{"formula": "Ra2TiPoO6", "sg": "R3m", "xc": "r2SCAN+rVV10", "cell volume per atom [Å³ per atom]": 15.3}
{"formula": "AlGaP₂", "sg": "P6₃mc, #186", "xc": "r2SCANh", "cell volume per atom [Å³ per atom]": 20.4}
{"formula": "Nb₂CaN₂", "sg": "P6₃/mmc, #194", "xc": "DFT-r2SCAN", "cell volume per atom [Å³ per atom]": 13.6}
{"formula": "SrRuO3", "sg": "I4/mmm", "xc": "DFT-r2SCAN", "cell volume per atom [Å³ per atom]": 12.2, "measured": "SrRuO3 (Pnma): volume = 12.08 Å³/atom (diffraction)"}
{"formula": "CsOH", "sg": "P4mm, #99", "xc": "r2SCAN+rVV10", "cell volume per atom [Å³ per atom]": 18.1}
{"formula": "FeCsO₂", "sg": "Ima2, #46", "xc": "r2SCAN+U", "cell volume per atom [Å³ per atom]": 18.8}
{"formula": "AlOF", "sg": "Pmn2₁, #31", "xc": "r2SCANh", "cell volume per atom [Å³ per atom]": 9.3}
{"formula": "FeLi₄F₇", "sg": "F4̄3m, #216", "xc": "r2SCAN+U", "cell volume per atom [Å³ per atom]": 11.8}
{"formula": "AuPbCl₂F", "sg": "Cmme, #67", "xc": "DFT-HSE06", "cell volume per atom [Å³ per atom]": 25.9}
{"formula": "Nb₃Ge₂", "sg": "P4/mbm, #127", "xc": "DFT-r2SCAN", "cell volume per atom [Å³ per atom]": 16.7}
{"formula": "FeCuCa₂O₃S", "sg": "P4/nmm, #129", "xc": "DFT-r2SCAN", "cell volume per atom [Å³ per atom]": 13.5}
{"formula": "CsLaRu2O7", "sg": "P4/mmm", "xc": "DFT-r2SCAN", "cell volume per atom [Å³ per atom]": 14.8}
{"formula": "CoNa₅O₄", "sg": "Pmmn, #59", "xc": "DFT-PBE", "cell volume per atom [Å³ per atom]": 14.5, "measured": "CoNa5O4 (Pbca): volume = 14.00 Å³/atom (diffraction)"}
{"formula": "Ga2Se2S", "sg": "Imm2", "xc": "r2SCAN+D4", "cell volume per atom [Å³ per atom]": 23.8}
{"formula": "U₂SiN₄", "sg": "I4/mmm, #139", "xc": "DFT-r2SCAN", "cell volume per atom [Å³ per atom]": 11.5}
{"formula": "SnCa₂", "sg": "P6₃/mmc, #194", "xc": "DFT-r2SCAN", "cell volume per atom [Å³ per atom]": 30.0}
{"formula": "Rb6CdO4", "sg": "P63mc", "xc": "DFT-r2SCAN", "cell volume per atom [Å³ per atom]": 22.5}
{"formula": "LaAsTe", "sg": "Pnma, #62", "xc": "DFT-r2SCAN", "cell volume per atom [Å³ per atom]": 28.9, "measured": "volume = 28.05 Å³/atom (153 K, diffraction)"}
{"formula": "ReCrNa₂O₆", "sg": "P2₁/c, #14", "xc": "r2SCAN+U", "cell volume per atom [Å³ per atom]": 10.7}
{"formula": "BeNi₃Fe₂", "sg": "P4/mmm, #123", "xc": "DFT-r2SCAN", "cell volume per atom [Å³ per atom]": 10.3}
{"formula": "Ni₂TiHfSi₂", "sg": "Pmn2₁, #31", "xc": "DFT-PBE", "cell volume per atom [Å³ per atom]": 14.0}
{"formula": "NaU2Cl6", "sg": "P-3", "xc": "r2SCAN+U", "cell volume per atom [Å³ per atom]": 24.6}
{"formula": "YbVO4", "sg": "Cmcm", "xc": "DFT-r2SCAN", "cell volume per atom [Å³ per atom]": 14.4, "measured": "YbVO4 (I41/amd): volume = 12.87 Å³/atom (diffraction)"}
{"formula": "CsScCl3", "sg": "P63/mmc", "xc": "r2SCAN+U", "cell volume per atom [Å³ per atom]": 29.0, "measured": "volume = 28.28 Å³/atom (diffraction)"}
{"formula": "Ti₃Fe₅O₁₂", "sg": "P1, #1", "xc": "r2SCAN+U", "cell volume per atom [Å³ per atom]": 10.5}
{"formula": "KLuTi2O6", "sg": "R3", "xc": "r2SCAN+U", "cell volume per atom [Å³ per atom]": 12.4}
{"formula": "CaCN₂", "sg": "Cmc2₁, #36", "xc": "DFT-r2SCAN", "cell volume per atom [Å³ per atom]": 11.5, "measured": "CaCN2 (R-3m): volume = 14.54 Å³/atom (diffraction)"}
{"formula": "Co₂Cs₂O₅", "sg": "R3̄m, #166", "xc": "r2SCAN+U", "cell volume per atom [Å³ per atom]": 19.0}
{"formula": "Ga₂Zn₁₅La₂", "sg": "R3̄m, #166", "xc": "DFT-r2SCAN", "cell volume per atom [Å³ per atom]": 16.4}
{"formula": "VCs₂Cl₆", "sg": "I4/mmm, #139", "xc": "r2SCAN+rVV10", "cell volume per atom [Å³ per atom]": 28.7}
{"formula": "LiCuAs", "sg": "P4/nmm", "case": "no spin", "xc": "r2SCAN+rVV10", "cell volume per atom [Å³ per atom]": 15.0}
{"formula": "SiC", "sg": "Pmn21", "xc": "DFT-r2SCAN", "cell volume per atom [Å³ per atom]": 11.9, "measured": "SiC (R3m): volume = 10.36 Å³/atom (diffraction)"}